DFT results

Crystal, Symmetry, System, Theory, Remark, Result, measured
Sc₃InAlN₅, Imm2, "(010) surface, 9.0 Å film", PET-OMat-S (machine-learned potential), -, surface energy per unit area 0.9 J/m^2, -
TiW2ReS8, Pmm2, -, optB88-vdW, -, DOS within ~0.4 eV of EF 0.408 states/eV per atom, -
ScInYN₃, P3̄m1, "C at the N position (next to 6 In), 5.56% C", LDA (VWN), "doubtful: the moment doesn't fit the electron count, so bands are partly filled on this k-mesh", total magnetization of the cell 0.875 μB; highest spin magnetic moment among all atomic sites 0.241 μB, -
Pb2SSe, R-3m, -, HSE06@PBE, -, calculated electronic band gap 0.6 eV, "PbS0.5Se0.5 (alloy, Fm-3m): band gap 0.33 eV (300 K)"
hexagonal antiperovskite BiBa₃N, -, -, WC, -, volume per atom 33 Å³/atom, -
FeSb, P63/mmc, "(10-10) surface, 10.3 Å film", PBEsol, doubtful, net spin moment 0.7 μB/atom, -
Si₂GeC, P6₃mc, -, PBE, -, DOS within ~0.4 eV of EF 0.193 states/eV per atom, -
SnWO₅, Pmc2₁, -, LDA, doubtful: it includes the strain energy of another functional's geometry, formation enthalpy -2.0 eV atom⁻¹, -
rock-salt CsCl, Fm-3m, -, HSE06, -, calculated electronic band gap 6.3 eV, "CsCl (CsCl type, Pm-3m): band gap 8.3 eV (mostly low-temperature values)"
GeSc₂Te₄, I4̄m2, "(100) surface, 5.9 Å film", PBE, -, average nearest-neighbor distance 2.783 Å; vertical distance between the film's topmost and bottommost nuclei 3.756 Å; shortest interatomic distance 2.752 Å, -
hcp Pd, -, "(101̄0) surface, 4.8 Å film", r2SCAN, -, surface energy per unit area 1.5 J/m^2, "Pd (fcc, Fm-3m): mean surface energy 2.1 J/m²"
Y₂Lu₂S₃O₃, C2, -, r2SCAN, -, volume per atom 20 Å³/atom, -
In₃Ga₂P₃As₂, Cm, -, PBE, -, volume per atom 25 Å³/atom, -
Y₂InN₃, Pmmm, -, PBEsol, -, me* 0.12 m_e, -
MnFeNi, P3m1, -, PBEsol, -, elastic stiffness coefficient c13 129.8 GPa; elastic stiffness coefficient c33 549.6 GPa; elastic stiffness coefficient c44 116.5 GPa; Poisson's ratio (Hill) 0.280; longitudinal acoustic velocity (polycrystalline average) 7.157 km s⁻¹; transverse wave speed cT in a polycrystalline solid 3.954 km s⁻¹, -
In2TeSe, R3m, "sheet, 1 layer", PBE+D4, doubtful, IP 5.3 eV, -
β-BiI, -, "neutral native Bi interstitial, 24-atom cell, Bi-rich", MACE-MPA-0+D3(BJ) (machine-learned potential), -, energy of formation 1.0 eV, -
Cd₂HgSeTe₂, Imm2, -, Stillinger-Weber (force field), without LO-TO splitting, ω_max(Γ) 228 cm^-1, -
ordered W₀.₆Mo₀.₄, Fmmm, "(010) surface, 6.7 Å film", SevenNet-l3i5 (machine-learned potential), -, surface energy per unit area 2.8 J/m^2, -
RuCuAl₄, R3̄m, "(112̄0) surface, 8.2 Å film", PBEsol, -, workfunction 4.5 eV, -
MnCl₃, P3₂12, "ultrathin sheet, 1 layer", HSE06, not the ground state, IP 8.2 eV, -
Al₄TeSeS₂, -, "neutral Te vacancy in a sheet, 32-atom cell", r2SCAN, -, out-of-plane distance between the outermost atoms 5.227 Å; average outward relaxation of the first-neighbor shell around the defect -0.297 Å; largest displacement magnitude among host-lattice atoms 0.454 Å, -
Mg₂H₂O₃, P3̄m1, -, r2SCAN, -, calculated lowest direct band-gap energy E_dir 4.744 eV, -
kyanite (Al₂SiO₅), -, "Zn at the Al position (site 2 of 4), 1 in 8", PBE, -, total magnetization of the cell 0.998 μB; highest spin magnetic moment among all atomic sites 0.248 μB, -
MoAl₁₂, Im3̄, "neutral native Al interstitial, 26-atom cell", PBE, -, DOS within ~0.4 eV of EF 0.303 states/eV per atom, -
Cd₃SSeTe, Imm2, "(010) surface, 8.9 Å film", PW91, -, IP 5.5 eV, -
Ru₂RhNiAl₄, Pmm2, "neutral Al vacancy (next to 6 Al, 2 Rh and 6 Ru), 32-atom cell, from the pure elements", MACE-MPA-0 (machine-learned potential), -, energy of formation 3.7 eV, -
ordered Hf₀.₂₅Ti₀.₇₅O₂, Immm, "neutral Ti vacancy (site 2 of 2), 36-atom cell", HSE06, doubtful, total magnetization of the cell 4 μB, -
rock-salt ZrN, Fm-3m, "(001) surface, 20.5 Å film", PBEsol, -, workfunction 2.3 eV, ZrN (Fm-3m): work function 3.9 eV
Ge₅Si, Imm2, -, HSE03, -, calculated lowest direct band-gap energy E_dir 0.737 eV, -
BaSnS₂, -, "(010)-cut slab, about 12 Å thick, with Ca for the outermost Ba", HSE06@PBE, -, electron affinity (EA) 2.3 eV, -
ordered GaP₀.₂As₀.₈, R3m, "(112̄0) surface, 4.0 Å film", LDA, doubtful: it includes the strain energy of another functional's geometry, surface energy per unit area 0.7 J/m^2, -